Calculated properties

r2SCAN+rVV10 gives tetragonal ScBa2O3I (#129) an atomic volume of 21.3 Å^3/atom. r2SCAN0 gives cubic CaSiO3 perovskite an atomic volume of 8.9 Å^3/atom. In experiments on CaSiO3 (P-1), the volume is 13.36 Å³/atom (diffraction). r2SCAN meta-GGA predicts that cubic Sn3Ru3As4 (#229) has an atomic volume of 18.2 Å^3/atom. r2SCAN+rVV10 predicts that trigonal TaScCo2N4 (#164) has an atomic volume of 10.9 Å^3/atom. r2SCAN+rVV10 predicts that Na2Ni3Se4 (Fddd) has an atomic volume of 19.8 Å^3/atom. r2SCAN meta-GGA predicts that OsCl5 (C2/m) has an atomic volume of 26.9 Å^3/atom. r2SCAN+rVV10 predicts that tetragonal PdHgRb2Cl6 (#139) has an atomic volume of 27.9 Å^3/atom. r2SCAN meta-GGA gives monoclinic IrK2Br2F4 (#12) an atomic volume of 22.3 Å^3/atom. r2SCAN meta-GGA gives orthorhombic Be2CO3F2 (#32) an atomic volume of 10.8 Å^3/atom. r2SCAN+U+rVV10 gives rhombohedral VSr4O5 (#166) an atomic volume of 15.3 Å^3/atom. r2SCAN meta-GGA gives TiTaTc (I4mm) an atomic volume of 16.0 Å^3/atom. r2SCAN meta-GGA gives Al2(HPO4)(H2PO4)(PO4) (P1) an atomic volume of 14.2 Å^3/atom. DFT (PBE) gives monoclinic HfLa2O5 (#11) an atomic volume of 16.6 Å^3/atom. r2SCAN meta-GGA gives tetragonal AgCsCl2 (#140) an atomic volume of 33.8 Å^3/atom. Experiment gives AgCsCl2 (Cmcm) a volume of 29.84 Å³/atom (diffraction). r2SCAN+D3 predicts that tetragonal LiCl·6H2O (#82) has an atomic volume of 7.3 Å^3/atom. r2SCAN+U+rVV10 gives rhombohedral TcVBr6 (#148) an atomic volume of 25.6 Å^3/atom. r2SCAN+rVV10 predicts that trigonal EuSrSiO4 (#164) has an atomic volume of 14.5 Å^3/atom. r2SCAN meta-GGA predicts that tetragonal InW9 (#123) has an atomic volume of 16.4 Å^3/atom. HSE06 hybrid DFT gives trigonal AgBr (#164) an atomic volume of 29.9 Å^3/atom. Measurements on AgBr (Fm-3m) find a volume of 24.07 Å³/atom (diffraction). HSE06 hybrid DFT predicts that orthorhombic NiYb2BaO5 (#71) has an atomic volume of 13.2 Å^3/atom. Experiment gives it a volume of 13.11 Å³/atom (diffraction). r2SCAN+U gives Tl4V2O7 (P-3m1) an atomic volume of 18.3 Å^3/atom. In experiments on it, the volume is 18.17 Å³/atom (293 K, diffraction). r2SCAN+U gives monoclinic TcNiLa2O6 (#14) an atomic volume of 12.5 Å^3/atom. r2SCAN meta-GGA predicts that triclinic Cs2P4O11 (#1) has an atomic volume of 18.3 Å^3/atom. r2SCAN+rVV10 gives monoclinic PtTeCl (#14) an atomic volume of 25.0 Å^3/atom. r2SCAN+U predicts that rhombohedral Fe5Ca3O12 (#146) has an atomic volume of 10.7 Å^3/atom. r2SCAN+rVV10 gives cubic Bi4Ag3La3 (#220) an atomic volume of 27.7 Å^3/atom. r2SCAN meta-GGA predicts that tetragonal La4O5Te (#82) has an atomic volume of 20.0 Å^3/atom. r2SCAN+rVV10 predicts that rhombohedral MgCu2O4 (#166) has an atomic volume of 9.6 Å^3/atom. DFT (PBEsol) predicts that cubic PtLiH3 (#221) has an atomic volume of 8.6 Å^3/atom. r2SCAN meta-GGA predicts that orthorhombic Al3Cu5La (#63) has an atomic volume of 16.4 Å^3/atom. r2SCAN meta-GGA predicts that hexagonal CuThGe (#194) has an atomic volume of 20.9 Å^3/atom. r2SCAN+D4 predicts that C2N4Se2 (C2/m) has an atomic volume of 16.2 Å^3/atom.